DFT results

compound	symmetry	system	experiment	functional	remark	result
ordered Mg$_{0.5}$Zn$_{0.5}$GeO$_3$	R3, #146	-	-	DFT (LDA)	-	ρ$_{calc}$ 5.736 g/cc; mean NN distance 1.887 Å; lattice parameter a 4.928 Å; lattice constant c 13.66 Å; ⟨d$_{NN}$⟩ (Ge site, 6-fold coordination) 1.899 Å
ordered In$_{0.5}$Ga$_{0.5}$N	P$\bar{4}$m2, #115	+1% (001) biaxial strain, out-of-plane dimension fixed	-	GFN1-xTB (tight binding)	-	strain energy 1.782 meV per atom; half-trace of the in-plane stress tensor (compression negative) 1.878 GPa
t-Se	-	under biaxial strain of -3.6% in the (10$\bar{1}$0) plane	unstrained Se (P3121): volume = 27.26 Å³/atom (diffraction)	PBE+D3(BJ)	-	average volume per atom 24 A^3/atom
Si$_2$TiW	Imm2, #44	-	-	revPBE	-	electronic DOS in a window of about ±0.2 eV centered on the Fermi energy 0.358 states/eV per atom; ⟨v$_F$⟩ 5.274 10⁵ m/s
ordered Na$_{0.5}$Li$_{0.5}$TaO$_3$	R32, #155	-	-	DFT-PBEsol	doubtful	electron band mass 0.57 m_e
CrF$_3$O$_3$V$_2$	P2$_1$, #4	-	-	PBE+U	-	theoretical gap between occupied and unoccupied bands at the sampled k-points (may overestimate the band gap, reported as 0 below 0.1 eV) 1.29 eV
Co$_3$Cu$_4$Ga	P3m1, #156	-	-	DFT-PBE	doubtful: it includes the strain energy of another functional's geometry	ΔE$_f$ 0.1 eV atom⁻¹
AgAlCu$_2$	F$\bar{4}$3m, #216	-	-	DFT-PBEsol	-	average volume per atom 13 A^3/atom
cubic Cl$_3$CsTl	Fm$\bar{3}$m, #225	+3% strain applied along the [111] axis	-	PBEsol+D3	-	directionally averaged hole effective mass (harmonic mean) 0.504 m_e
Ta2NbCN2	Pm	-	-	PET-OMat-S (machine-learned potential)	without LO-TO splitting	highest-frequency Γ mode without LO–TO splitting 710 1/cm
Cd2SSe	P-4m2	-	-	GW (G0W0@PBE)	-	theoretical band gap E$_g$ 1.4 eV
L10 FePd	-	-	-	DFT-r2SCAN	-	minimum optical phonon frequency ω$_{min}$ at the Γ point (imaginary modes negative) 166.9 1/cm